Calculated properties

Formula; Space group; System; expt.; Theory; Volume [Å3/atom]
Ga2La3; I4/mmm; biaxially strained by -3% in the (001) plane; -; SCAN+rVV10; 27
PdTa2Si2; Immm; -; -; MACE-MPA-0 (machine-learned potential); 15
Mg6GeO8; Fm-3m; biaxially strained by -3% in the (001) plane; -; PET-OMAD-S (machine-learned potential); 10
OsNO2F6; Cmmm; at 6 GPa; -; CHGNet 0.3.0+D3(BJ) (machine-learned potential); 11
AuMoNb2; P4/mmm; -; -; vdW-DF-cx; 17
PbLi2GeTe4; I-42m; -; -; vdW-DF3-opt2; 29
SnIn2Ni3; P6/mmm; -; -; HISS; 17
Cd2Mg2HgZnS6; Cm; -; -; WC; 24
NbHf2C3; P-3m1; -0.8% uniaxial strain parallel to [0001]; -; MACE-MPA-0 (machine-learned potential); 12
AgS2; Pa-3; -; -; DFT (LDA); 18
Cu2ScAlS4; I-42m; -; -; hybrid DFT (HSE06); 20
Mg2Sr3BaAsP3; Cm; -; -; mBEEF; 28
hexagonal zinc sulfide; -; biaxially strained by -1% in the (10-10) plane; unstrained ZnS (P63mc): volume 19.81 Å³/atom (diffraction); CHGNet 0.3.0+D3(BJ) (machine-learned potential); 19
AgTl2AsTe2; I-4m2; -; -; DFT (r2SCAN); 34
Heusler MgInPd2; -; -; -; DFT (LDA); 16
half-Heusler PdScSb; F-43m; biaxially strained by +1% in the (001) plane; -; vdW-DF-C09; 21
BiLaO2Se; P21/m; -1.5% uniaxial strain parallel to [001]; -; MACE-MPA-0 (machine-learned potential); 21
tetradymite-type Bi2Te2Se; R-3m; -1.5% uniaxial strain along [1-100]; -; DFT (LDA); 31
Cu2Ta3ZrHf2; I4mm; -; -; PET-OMat-S (machine-learned potential); 18
Sc4PN3; Pm-3m; -; -; DFT-PBEsol; 13
CaCdSi; Cmcm; -; -; DFT (r2SCAN); 24
SnBa3O4; I4/mmm; -; -; hybrid DFT (HSE06); 20
Al6ScY; P-6m2; -; -; DFT (r2SCAN); 18
Cd5Ag; P-6m2; -; -; hybrid DFT (HSE06); 21
PdPtGeSi; Pmn21; -; -; MACE-MPA-0 (machine-learned potential); 16
Ga3Al2As4Sb; Cm; -; -; DFT-PBEsol; 24
KCsS; P4/nmm; -; -; DFT-PBEsol; 34
CsZnAs; C2/m; -; -; DFT-PBEsol; 32
AuNi4Sc; F-43m; -; -; DFT (LDA); 12
K2PdH2; I4/mmm; -; -; TM; 20
LuNaO2; I41/amd; -; -; DFT-PBEsol; 13
hexagonal LiZnSb; P63mc; -; -; DFT-PBEsol; 20